First-principles data

Y<sub>2</sub>MgIr<sub>2</sub> in Immm
functional: r²SCAN
volume per atom: 20.9 Å³ per atom

Tl<sub>2</sub>ZnBr<sub>4</sub> in P2<sub>1</sub>/m
functional: r2SCAN+rVV10
volume per atom: 31.6 Å³ per atom

Y<sub>4</sub>AsP<sub>2</sub>Se in P2/m
functional: r²SCAN
volume per atom: 23.6 Å³ per atom

MnCu<sub>6</sub>Ge<sub>2</sub> in C2/m
functional: r²SCAN
volume per atom: 13.4 Å³ per atom

AgZn15 in P-6m2
functional: r²SCAN
volume per atom: 14.2 Å³ per atom

Hf₂Ru₅ZnB₂ in P4/mbm
functional: r²SCAN
volume per atom: 13.2 Å³ per atom

SiO2 in C2221
functional: r²SCAN
volume per atom: 14.9 Å³ per atom
observed: volume 15.08 Å³/atom (diffraction)

RbBiCuBr6 in P1
functional: r2SCAN+rVV10
volume per atom: 34.8 Å³ per atom

CaAc2NpO6 in P21/c
functional: r2SCAN+U
volume per atom: 16.4 Å³ per atom

ZrPd<sub>4</sub>In<sub>3</sub> in P4/mmm
functional: r²SCAN
volume per atom: 17.7 Å³ per atom

Cs4AmO4 in C2/m
functional: r²SCAN
volume per atom: 25.0 Å³ per atom

VCoP2 in Pmc21
functional: r²SCAN
volume per atom: 12.3 Å³ per atom

Na<sub>3</sub>LaU<sub>2</sub>Te<sub>6</sub> in C2/m
functional: r2SCAN+rVV10
volume per atom: 33.4 Å³ per atom

CaEu<sub>3</sub>N<sub>2</sub>H<sub>2</sub> in Cm
functional: r²SCAN
volume per atom: 17.0 Å³ per atom

RbBeInBr<sub>4</sub> in P2<sub>1</sub>/m
functional: r2SCAN+rVV10
volume per atom: 31.0 Å³ per atom

Ba<sub>5</sub>In<sub>2</sub>Sb<sub>6</sub> in Pbam
functional: r2SCAN+rVV10
volume per atom: 38.0 Å³ per atom

LaMg<sub>3</sub>Pd<sub>2</sub> in P6/mmm
functional: r²SCAN
volume per atom: 21.3 Å³ per atom

Zr<sub>3</sub>Au<sub>2</sub>Zn in P4/mmm
functional: r²SCAN
volume per atom: 19.5 Å³ per atom

Ba3In2PuO9 in P-3m1
functional: r²SCAN
volume per atom: 15.3 Å³ per atom

Ba<sub>4</sub>Po<sub>3</sub>O<sub>10</sub> in I4/mmm
functional: r²SCAN
volume per atom: 17.9 Å³ per atom

Ca<sub>2</sub>InIrO<sub>6</sub> in P2<sub>1</sub>/c
functional: r²SCAN
volume per atom: 12.2 Å³ per atom

rock-salt BaSe in Fm-3m
functional: r2SCAN+rVV10
volume per atom: 36.1 Å³ per atom
observed: volume 35.94 Å³/atom (diffraction)

K4AgBr5 in I4
functional: r2SCAN+rVV10
volume per atom: 32.4 Å³ per atom

Ni8PtAs2 in Cm
functional: r²SCAN
volume per atom: 12.0 Å³ per atom